{"formula": "NbAu2", "sg": "P6/mmm", "case": "Sn incorporated on the Nb sublattice, 1 in 9", "xc": "DFT-PBEsol", "remark": "doubtful", "substitution energy E_sub [eV]": 1.25}
{"formula": "Sc5GeTe4 (100)", "sg": "I4/m", "case": "9.1 Å film", "xc": "PET-OMat-S (machine-learned potential)", "E_surf [J/m^2]": 0.67}
{"formula": "Nb2WGe6", "sg": "C222", "xc": "PET-OMAD-S (machine-learned potential)", "volume [Å3/atom]": 15.5}
{"formula": "Hg2Mg3ZnSSe5", "sg": "Cm", "xc": "DFT-PBEsol", "E_form [eV/atom]": -0.78}
{"formula": "tungsten diboride (WB2)", "sg": "R-3m", "case": "(10-11)-oriented surface, 12.3 Å film", "experiment": "bulk WB2 (P63/mmc): band gap 0 eV (metallic, no gap)", "xc": "HISS+SOC", "calculated band gap [eV]": 0.00}
{"formula": "NbPdSi (010)", "sg": "Pnma", "case": "3.7 Å film", "xc": "optB88-vdW", "work function φ [eV]": 4.66}
{"formula": "MgCd2SSe2", "sg": "Cmc21", "xc": "PBEsol+D3", "calculated direct gap E_g,dir [eV]": 1.307}
{"formula": "Zr2AuC (100)", "sg": "Cmcm", "case": "4.9 Å film", "xc": "DFT-HSE06", "remark": "doubtful: it includes the strain energy of another functional's geometry", "E_surf [J/m^2]": 2.33}
{"formula": "ScInS2 (11-20)", "sg": "R-3m", "case": "3.7 Å film", "xc": "DFT-HSE06", "CBM depth below vacuum [eV]": 3.08}
{"formula": "CoV", "case": "(110) thin film, about 10 Å thick, with Fe for the outermost Co", "xc": "DFT-r2SCAN", "remark": "doubtful", "density of states within about 0.2 eV of the Fermi energy [states/eV per atom]": 0.814, "near-E_F spin polarization [%]": 21.28, "maximum atom-resolved spin moment [μ_B]": 1.874}
{"formula": "TiCrAs", "sg": "P-62m", "case": "Al incorporated on the As sublattice (next to 6 Cr and 3 Ti), 1 in 9", "xc": "DFT-PBEsol", "lattice constant a [angstrom]": 6.569, "lattice constant c [angstrom]": 3.294, "⟨d⟩ from the doped site to its 9 NNs [angstrom]": 2.488, "change in average atomic volume [%]": 0.509}
{"formula": "MgTi2Pd9", "sg": "P4/mmm", "case": "neutral Pd antisite on the Mg site, 48-atom cell", "xc": "DFT-PBEsol", "density of states within about 0.4 eV of the Fermi energy [states/eV per atom]": 0.671}